First-principles data

KNa2H2F (Amm2)
functional: DFT-PBEsol
mean atomic volume: 15.9 Å³ per atom

CN5Ti2V4 (P3m1)
functional: DFT-r2SCAN
mean atomic volume: 9.0 Å³ per atom

Al2As2GaSb (Imm2), +2.4% isotropic strain within the (010) plane
functional: DFT-PBEsol
mean atomic volume: 25.6 Å³ per atom

Cu2AgZn (P4/mmm)
functional: r2SCAN+D3(BJ)-ATM
mean atomic volume: 13.3 Å³ per atom

TiSi (titanium monosilicide) (P4/mmm)
functional: DFT (LDA)
mean atomic volume: 13.7 Å³ per atom

Hf2Mo3Pt (R-3m)
functional: DFT-r2SCAN
mean atomic volume: 17.6 Å³ per atom

HfInSe (P4/nmm)
functional: MACE-MPA-0 (machine-learned potential)
mean atomic volume: 21.9 Å³ per atom

3R graphite (carbon)
functional: GFN1-xTB (tight binding)
mean atomic volume: 8.5 Å³ per atom
measured: volume 8.74 Å³/atom (diffraction)

ordered Ca4NBiTe0.5Se0.5 (Amm2)
functional: MACE-MPA-0 (machine-learned potential)
mean atomic volume: 26.1 Å³ per atom

F6KNaSn (P312)
functional: MS1
mean atomic volume: 17.7 Å³ per atom
measured: F6KNaSn (Pna21): volume 15.98 Å³/atom (diffraction)

Ba2SrCaS4 (P2/m), +0.75% uniaxial strain along [100]
functional: PET-OMAD-S (machine-learned potential)
mean atomic volume: 28.1 Å³ per atom

CaAuP (Amm2)
functional: r2SCAN+SOC
mean atomic volume: 20.9 Å³ per atom
measured: CaAuP (P63/mmc): volume 20.47 Å³/atom (diffraction)